DFT results

Calculations on AlCd2AgS4 in I-42m, #121 with WC (remark: doubtful) yield a hole effective mass (harmonic mean over directions) of 1.256 mₑ. With HSE, we obtain for Zn2Co2Si in P-3m1, #164 an E_form of 0.09 eV/atom. With rVV10, we obtain for C3H12GaN in R3m an atomic volume of 9.2 A^3/atom. Experimentally, it has a volume of 9.78 Å³/atom (150 K, diffraction). Calculations on ordered Mg0.5Zn0.5Se0.5S0.5 in P1, #1 (under biaxial strain of -1.2% in the (001) plane) with GGA-PBEsol yield an energy relative to the unstrained structure of 1.727 meV/atom and a mean in-plane normal stress in the tension-positive convention of -1.038 GPa. Calculations on BeAg2GeS4 in I-4 (+1.12% shear strain between [110] and [001]) with GGA-PBEsol yield a frequency of the lowest Γ-point optical mode (negative values denote imaginary frequencies) of 35.73 cm^-1, a mean high-frequency relative permittivity of 7.849 and an orientationally averaged refractive index in the long-wavelength limit of 2.801. With r²SCAN, we obtain for Ag3CsBr4 in Pm-3m, #221 a mass density of 5.222 g/cm^3, a nearest-neighbor distance averaged over all atoms of 3.136 Å, a unit cell dimension a of 6.273 Å, a mean separation ⟨d⟩ between silver and its 6 closest neighbors of 3.136 Å and a mean separation ⟨d⟩ between cesium and its 6 closest neighbors of 3.136 Å. With r²SCAN, we obtain for ordered AlP0.5Sb0.5 in R3m, #160 (remark: without LO-TO splitting) a highest optical phonon frequency at Γ of 419 cm^-1. Calculations on ordered Sn0.6Si0.4 in Imm2, #44 (+1% uniaxial strain parallel to [010]) with SevenNet-l3i5 (machine-learned potential) yield a frequency of the lowest Γ-point optical mode (negative values denote imaginary frequencies) of 34.53 cm^-1. With GGA-PBEsol, we obtain for ZnCdMgSe3 in Cm, #8 (remark: doubtful) a static relative permittivity of 9.4. With r²SCAN, we obtain for AgNaF2 in P2_1/m, #11 (+1% uniaxial strain parallel to [100]) a unit cell dimension a of 4.728 Å, a b-axis lattice constant of 3.254 Å, a unit cell dimension c of 6.974 Å, a mass density of 5.246 g/cm^3, a nearest-neighbor distance averaged over all atoms of 2.290 Å and a shortest Ag nearest-neighbour distance of 2.363 Å. With r²SCAN, we obtain for ordered PbSnSe0.5Te1.5 in R3m, #160 an E_form of -0.42 eV/atom. Calculations on Ga3K3S3Te2Se in P31m, #157 with rVV10 yield an atomic volume of 29.6 A^3/atom.